Computed values

[PBEsol] rutile SnO2, -2% biaxial strain in the (001) plane: strain normal to the (001) plane = 1.542 %
[PET-OMAD-S (machine-learned potential)] HfAu2Al [Fm-3m, #225]: longitudinal speed of sound in a polycrystal = 3.483 km/s, transverse speed of sound in a polycrystal = 1.202 km/s, elastic Debye temperature = 156.9 K
[MACE-MPA-0+D3(BJ) (machine-learned potential)] Al3BN2P2 [P-4m2, #115], +1.6% uniaxial strain along [001]: energy relative to the unstrained cell = 1.271 meV/atom, uniaxial stress, positive in tension = 2.071 GPa
[PBEsol] WTiN [R3m]: bulk modulus = 274 GPa
[HSE06@PBE] BeZnS2 [R3m]: calculated band gap = 3.9 eV
[HSE06@PBE] hexagonal K3Sb: calculated smallest direct gap = 0.953 eV; vs measured: band gap 1.1 eV (α)
[PBEsol] B2 ScAg [Pm-3m, #221]: volume = 19 Å³ per atom; vs measured: volume 19.86 Å³/atom (diffraction)
[LDA] rocksalt PbSe: volume = 28 Å³ per atom; vs measured: volume 28.71 Å³/atom (diffraction)
[LDA] graphite (C) [P63/mmc], -0.5% biaxial strain in the (0001) plane: volume = 8 Å³ per atom; vs measured: unstrained C (P63/mmc): volume 8.82 Å³/atom (diffraction)
[PBEsol] fluorite CdF2 [Fm-3m, #225], +1.5% biaxial strain in the (001) plane: lowest optical phonon at the zone centre (negative if imaginary) = 202.2 cm⁻¹
[PBE] ordered KMg0.5Zn0.5F3 [Fm-3m, #225]: electron effective mass = 0.52 electron masses
[PBE] Mo [Im-3m], +4.5% shear strain between [001] and [110] (remark: doubtful): energy relative to the unstrained cell = 10.78 meV/atom